Crystal, Symmetry, Case, Method, Remark, Result, measured
La2OSe2, #14, absolute temperature 600 K, r2SCAN, -, "lattice thermal conductivity 1.3 W m⁻¹ K⁻¹; κ_L (isotopically pure) 1.3 W m⁻¹ K⁻¹; lattice thermal conductivity of a polycrystal with 100 nm grains 1.1 W m⁻¹ K⁻¹; thermal diffusivity α (lattice only) 0.78 mm²/s; isochoric heat capacity Cv 1.64 MJ/(m³ K); anharmonic linewidth/frequency (heat-capacity-weighted, %) 4.7", -
Ce3FeAlS7, P63, at 300 K, r2SCAN, -, "lattice thermal conductivity 0.85 W m⁻¹ K⁻¹; κ_L (isotopically pure) 0.86 W m⁻¹ K⁻¹; lattice thermal conductivity of a polycrystal with 100 nm grains 0.76 W m⁻¹ K⁻¹; thermal diffusivity α (lattice only) 0.50 mm²/s; isochoric heat capacity Cv 1.70 MJ/(m³ K); anharmonic linewidth/frequency (heat-capacity-weighted, %) 5.3", -
LaHBr2, #194, absolute temperature 300 K, r²SCAN+rVV10, -, phonon thermal conductivity along the a axis 9.0 W m⁻¹ K⁻¹; lattice thermal conductivity along [010] 9.0 W m⁻¹ K⁻¹; κ_ph ∥ c 1.2 W m⁻¹ K⁻¹, -
TbBi2O4Cl, #123, absolute temperature 600 K, r2SCAN, -, phonon thermal conductivity along the a axis 4.6 W m⁻¹ K⁻¹; lattice thermal conductivity along [010] 4.6 W m⁻¹ K⁻¹; κ_ph ∥ c 0.69 W m⁻¹ K⁻¹, -
BaAl4O7, #62, absolute temperature 300 K, r2SCAN, -, "lattice thermal conductivity 2.1 W m⁻¹ K⁻¹; κ_L (isotopically pure) 2.2 W m⁻¹ K⁻¹; lattice thermal conductivity of a polycrystal with 100 nm grains 2.1 W m⁻¹ K⁻¹; thermal diffusivity α (lattice only) 1.0 mm²/s; isochoric heat capacity Cv 2.07 MJ/(m³ K); anharmonic linewidth/frequency (heat-capacity-weighted, %) 3.4", -
pyrite-type SiN2, -, absolute temperature 300 K, r2SCAN, -, "lattice thermal conductivity 220 W m⁻¹ K⁻¹; κ_L (isotopically pure) 230 W m⁻¹ K⁻¹; lattice thermal conductivity of a polycrystal with 100 nm grains 79 W m⁻¹ K⁻¹; thermal diffusivity α (lattice only) 81 mm²/s; isochoric heat capacity Cv 2.68 MJ/(m³ K); anharmonic linewidth/frequency (heat-capacity-weighted, %) 0.14", -
Ta2O5 (tantala), #12, absolute temperature 300 K, r2SCAN, -, "lattice thermal conductivity 11 W m⁻¹ K⁻¹; κ_L (isotopically pure) 11 W m⁻¹ K⁻¹; lattice thermal conductivity of a polycrystal with 100 nm grains 8.8 W m⁻¹ K⁻¹; thermal diffusivity α (lattice only) 4.9 mm²/s; isochoric heat capacity Cv 2.28 MJ/(m³ K); anharmonic linewidth/frequency (heat-capacity-weighted, %) 2.8", "Ta2O5 (phase not stated): thermal conductivity = 0.2 W/(m K) (thin film coating, photothermal displacement)"
Ca2BiAlO6, P21/c, at 300 K, r2SCAN, -, phonon thermal conductivity along the a axis 4.4 W m⁻¹ K⁻¹; lattice thermal conductivity along [010] 4.5 W m⁻¹ K⁻¹; κ_ph ∥ c 4.5 W m⁻¹ K⁻¹, -
diaspore (AlO(OH)), Pnma, at 300 K, r2SCAN, -, "lattice thermal conductivity 29 W m⁻¹ K⁻¹; κ_L (isotopically pure) 29 W m⁻¹ K⁻¹; lattice thermal conductivity of a polycrystal with 100 nm grains 20 W m⁻¹ K⁻¹; thermal diffusivity α (lattice only) 9.8 mm²/s; isochoric heat capacity Cv 2.95 MJ/(m³ K); anharmonic linewidth/frequency (heat-capacity-weighted, %) 0.71", "AlO(OH) (Pmn21): thermal conductivity = 10.9 W/(m K) (polycrystal, 295 K, time-domain thermoreflectance)"
Ba2CuO2Se, #123, absolute temperature 300 K, r2SCAN, -, phonon thermal conductivity along the a axis 4.9 W m⁻¹ K⁻¹; lattice thermal conductivity along [010] 4.9 W m⁻¹ K⁻¹; κ_ph ∥ c 2.6 W m⁻¹ K⁻¹, -
rocksalt lead polonide, -, absolute temperature 300 K, r²SCAN+rVV10, -, "lattice thermal conductivity 1.8 W m⁻¹ K⁻¹; κ_L (isotopically pure) 1.8 W m⁻¹ K⁻¹; lattice thermal conductivity of a polycrystal with 100 nm grains 1.6 W m⁻¹ K⁻¹; thermal diffusivity α (lattice only) 1.6 mm²/s; isochoric heat capacity Cv 1.14 MJ/(m³ K); anharmonic linewidth/frequency (heat-capacity-weighted, %) 6.5", -
HoPS, #62, absolute temperature 600 K, r2SCAN, -, phonon thermal conductivity along the a axis 3.5 W m⁻¹ K⁻¹; lattice thermal conductivity along [010] 4.2 W m⁻¹ K⁻¹; κ_ph ∥ c 1.6 W m⁻¹ K⁻¹, -
Bi8Se9, #166, absolute temperature 300 K, r²SCAN+rVV10, "metallic, and in good metals electrons carry most of the heat; the lattice part leaves out scattering by electrons, so may be too high", "lattice thermal conductivity 1.6 W m⁻¹ K⁻¹; κ_L (isotopically pure) 1.6 W m⁻¹ K⁻¹; lattice thermal conductivity of a polycrystal with 100 nm grains 1.4 W m⁻¹ K⁻¹; thermal diffusivity α (lattice only) 1.2 mm²/s; isochoric heat capacity Cv 1.36 MJ/(m³ K); anharmonic linewidth/frequency (heat-capacity-weighted, %) 3.6", -
Na4FePtO6, #5, absolute temperature 600 K, r²SCAN+U, -, "lattice thermal conductivity 2.6 W m⁻¹ K⁻¹; κ_L (isotopically pure) 2.6 W m⁻¹ K⁻¹; lattice thermal conductivity of a polycrystal with 100 nm grains 2.2 W m⁻¹ K⁻¹; thermal diffusivity α (lattice only) 0.74 mm²/s; isochoric heat capacity Cv 3.54 MJ/(m³ K); anharmonic linewidth/frequency (heat-capacity-weighted, %) 4.8", -
Ba3Rh2MoO9, #194, absolute temperature 300 K, r2SCAN, -, "lattice thermal conductivity 4.3 W m⁻¹ K⁻¹; κ_L (isotopically pure) 4.4 W m⁻¹ K⁻¹; lattice thermal conductivity of a polycrystal with 100 nm grains 3.3 W m⁻¹ K⁻¹; thermal diffusivity α (lattice only) 1.8 mm²/s; isochoric heat capacity Cv 2.44 MJ/(m³ K); anharmonic linewidth/frequency (heat-capacity-weighted, %) 1.3", -
Pr2ThS5, Pnma, at 300 K, r2SCAN, -, "lattice thermal conductivity 2.4 W m⁻¹ K⁻¹; κ_L (isotopically pure) 2.4 W m⁻¹ K⁻¹; lattice thermal conductivity of a polycrystal with 100 nm grains 1.6 W m⁻¹ K⁻¹; thermal diffusivity α (lattice only) 1.5 mm²/s; isochoric heat capacity Cv 1.60 MJ/(m³ K); anharmonic linewidth/frequency (heat-capacity-weighted, %) 2.2", -
α-Ta5Si3, I4/mcm, at 600 K, r2SCAN, "metallic, and in good metals electrons carry most of the heat; by r2SCAN, their part is 9.9 W/(m K) at 300 K; the lattice part leaves out scattering by electrons, so may be too high", phonon thermal conductivity along the a axis 16 W m⁻¹ K⁻¹; lattice thermal conductivity along [010] 16 W m⁻¹ K⁻¹; κ_ph ∥ c 14 W m⁻¹ K⁻¹, -
PbB4O7 (lead tetraborate), #31, absolute temperature 300 K, r2SCAN, -, "lattice thermal conductivity 9.2 W m⁻¹ K⁻¹; κ_L (isotopically pure) 9.4 W m⁻¹ K⁻¹; lattice thermal conductivity of a polycrystal with 100 nm grains 6.7 W m⁻¹ K⁻¹; thermal diffusivity α (lattice only) 3.6 mm²/s; isochoric heat capacity Cv 2.52 MJ/(m³ K); anharmonic linewidth/frequency (heat-capacity-weighted, %) 0.91", -
La2WN4, Fddd, at 600 K, r2SCAN, -, phonon thermal conductivity along the a axis 2.7 W m⁻¹ K⁻¹; lattice thermal conductivity along [010] 3.2 W m⁻¹ K⁻¹; κ_ph ∥ c 3.2 W m⁻¹ K⁻¹, -
Li4FeN2 (lithium nitridoferrate(II)), #2, absolute temperature 300 K, r2SCAN, -, phonon thermal conductivity along the a axis 3.8 W m⁻¹ K⁻¹; lattice thermal conductivity along [010] 3.2 W m⁻¹ K⁻¹; κ_ph ∥ c 4.2 W m⁻¹ K⁻¹, -
HfSe3 (hafnium triselenide), #11, absolute temperature 600 K, r²SCAN+rVV10, -, "lattice thermal conductivity 2.1 W m⁻¹ K⁻¹; κ_L (isotopically pure) 2.1 W m⁻¹ K⁻¹; lattice thermal conductivity of a polycrystal with 100 nm grains 1.6 W m⁻¹ K⁻¹; thermal diffusivity α (lattice only) 1.2 mm²/s; isochoric heat capacity Cv 1.73 MJ/(m³ K); anharmonic linewidth/frequency (heat-capacity-weighted, %) 5.0", -
Rb2K2HgSb2, #166, absolute temperature 300 K, r²SCAN+rVV10, -, phonon thermal conductivity along the a axis 0.82 W m⁻¹ K⁻¹; lattice thermal conductivity along [010] 0.82 W m⁻¹ K⁻¹; κ_ph ∥ c 0.78 W m⁻¹ K⁻¹, -
YAlO3, R-3c, at 300 K, r2SCAN, -, "lattice thermal conductivity 4.0 W m⁻¹ K⁻¹; κ_L (isotopically pure) 4.0 W m⁻¹ K⁻¹; lattice thermal conductivity of a polycrystal with 100 nm grains 3.8 W m⁻¹ K⁻¹; thermal diffusivity α (lattice only) 1.3 mm²/s; isochoric heat capacity Cv 2.97 MJ/(m³ K); anharmonic linewidth/frequency (heat-capacity-weighted, %) 5.1", "YAlO3 (orthorhombic, Pnma): thermal conductivity = 11 W/(m K)"
SrGa2S4 (strontium thiogallate), #70, absolute temperature 300 K, r2SCAN, -, phonon thermal conductivity along the a axis 4.0 W m⁻¹ K⁻¹; lattice thermal conductivity along [010] 3.3 W m⁻¹ K⁻¹; κ_ph ∥ c 2.1 W m⁻¹ K⁻¹, -
Pb8Zn(BO3)6, R-3, at 300 K, r2SCAN, -, phonon thermal conductivity along the a axis 0.76 W m⁻¹ K⁻¹; lattice thermal conductivity along [010] 0.76 W m⁻¹ K⁻¹; κ_ph ∥ c 0.63 W m⁻¹ K⁻¹, -
Al3O4F, #9, absolute temperature 600 K, r2SCAN, -, phonon thermal conductivity along the a axis 5.6 W m⁻¹ K⁻¹; lattice thermal conductivity along [010] 6.5 W m⁻¹ K⁻¹; κ_ph ∥ c 6.7 W m⁻¹ K⁻¹, -
MnNbO3, #2, absolute temperature 600 K, r²SCAN+U, -, phonon thermal conductivity along the a axis 3.6 W m⁻¹ K⁻¹; lattice thermal conductivity along [010] 3.7 W m⁻¹ K⁻¹; κ_ph ∥ c 3.1 W m⁻¹ K⁻¹, -
SrRuO3, Pnma, at 300 K, r2SCAN, -, "lattice thermal conductivity 4.5 W m⁻¹ K⁻¹; κ_L (isotopically pure) 4.5 W m⁻¹ K⁻¹; lattice thermal conductivity of a polycrystal with 100 nm grains 3.5 W m⁻¹ K⁻¹; thermal diffusivity α (lattice only) 1.6 mm²/s; isochoric heat capacity Cv 2.80 MJ/(m³ K); anharmonic linewidth/frequency (heat-capacity-weighted, %) 2.4", thermal conductivity = 5.97 W/(m K) (perovskite)
Mn2Ga2Se5, #164, absolute temperature 600 K, r²SCAN+rVV10, -, phonon thermal conductivity along the a axis 1.9 W m⁻¹ K⁻¹; lattice thermal conductivity along [010] 1.9 W m⁻¹ K⁻¹, -
MgSiF6, R-3, at 300 K, r2SCAN, -, "lattice thermal conductivity 7.8 W m⁻¹ K⁻¹; κ_L (isotopically pure) 7.8 W m⁻¹ K⁻¹; lattice thermal conductivity of a polycrystal with 100 nm grains 5.9 W m⁻¹ K⁻¹; thermal diffusivity α (lattice only) 2.9 mm²/s; isochoric heat capacity Cv 2.71 MJ/(m³ K); anharmonic linewidth/frequency (heat-capacity-weighted, %) 1.5", -
KMgSb, #129, absolute temperature 600 K, r²SCAN+rVV10, -, phonon thermal conductivity along the a axis 2.5 W m⁻¹ K⁻¹; lattice thermal conductivity along [010] 2.5 W m⁻¹ K⁻¹; κ_ph ∥ c 0.90 W m⁻¹ K⁻¹, -
CaMg6ZnO8, P4/mmm, at 300 K, r2SCAN, -, phonon thermal conductivity along the a axis 10 W m⁻¹ K⁻¹; lattice thermal conductivity along [010] 10 W m⁻¹ K⁻¹; κ_ph ∥ c 7.2 W m⁻¹ K⁻¹, -